Simulation summary

Calculations on TiZrSi₂ (Pmc2₁, No. 26) (-1.2% isotropic strain within the (001) plane) with DFT-PBEsol yield a volume of 15.8 Å³/atom.
With DFT-PBEsol, we obtain for an atomically thin sheet of Mo₂SeTe₃ (uniaxial strain of -0.5% parallel to the shortest primitive vector) (remark: doubtful) an ionization energy of 5.13 eV.
With DFT (LDA), we obtain for WRe3O12 (Pmm2) (+0.8% uniaxial strain along [100]) a calculated band gap of 0.00 eV.
Calculations on Al₂InF₉ (P4/mmm, No. 123) (at 6 GPa) with DFT-PBEsol yield a mean electron mass of 0.66 m_e.
With DFT-PBEsol, we obtain for 4H-ZnS (+1.6% isotropic strain within the (0001) plane) an energy relative to the unstrained cell of 4.411 meV/atom and a mean in-plane stress, positive in tension of 2.412 GPa.
Calculations on PbZnSe2 (R-3m) with SevenNet-0 (machine-learned potential) yield a lowest optical phonon at the zone centre (negative if imaginary) of -61.29 cm⁻¹.
With PET-OMAD-S+D3(BJ) (machine-learned potential), we obtain for Nb₃TaP₄ (Cc, No. 9) (Cc ordered phase, 50% dissimilar pairs) a shear modulus (Hill average) of 104.9 GPa, a Young's modulus (Hill average) of 267.6 GPa, a highest zone-centre vibration of the computed cell of 437.0 cm⁻¹, an energy relative to the C2 order of 0.169 meV/atom, a Poisson's ratio (Hill average) of 0.276 and a longitudinal speed of sound in a polycrystal of 6.480 km/s.
Calculations on GaInSe₃ (R3c, No. 161) with DFT-PBEsol (remark: doubtful) yield a density of states within about 0.2 eV of the Fermi level of 0.034 states/eV per atom.
With DFT-r2SCAN, we obtain for TiMoCoNi (F-43m) a density of states within about 0.2 eV of the Fermi level of 1.301 states/eV per atom and a mean Fermi velocity of 1.987 10⁵ m/s.
With DFT (LDA), we obtain for ZrNbSr₂S₂O₄ (I4/m, No. 87) a density of 5.085 g/cm³, a mean distance to the nearest neighbour of 2.265 Å, a lattice constant a of 5.688 Å, a lattice constant c of 9.841 Å and a mean distance from the Nb site to its 4 nearest neighbours of 2.002 Å.
Calculations on GeSiO4 (Pmn21) (+3% shear strain between [001] and [100]) with DFT-r2SCAN yield a mean electron mass of 0.40 m_e.
With rev-vdW-DF2, we obtain for FeBr2 (P42/mnm) (remark: not the ground state) a lowest optical phonon at the zone centre (negative if imaginary) of -28.18 cm⁻¹.
Calculations on Ga₃InP₄ (R3m, No. 160) (-1.2% [11̄00] uniaxial strain) with DFT (LDA) yield a mean electron mass of 0.11 m_e.
With DFT-PBE, we obtain for Nb₄Ta₂CN₂ (C2, No. 5) (+0.5% [001] uniaxial strain) a density of states within about 0.2 eV of the Fermi level of 0.333 states/eV per atom, an energy relative to the unstrained cell of 0.331 meV/atom and a uniaxial stress, positive in tension of 1.750 GPa.
With SevenNet-l3i5 (machine-learned potential), we obtain for Pb3GeO5 (I4/mcm) a volume of 15.9 Å³/atom. In experiments on Pb3GeO5 (P21), the volume is 16.69 Å³/atom (diffraction).
With PET-MAD-S 1.6 (machine-learned potential), we obtain for GaSc₄N₅ (R3m, No. 160) an energy of formation of -1.60 eV/atom.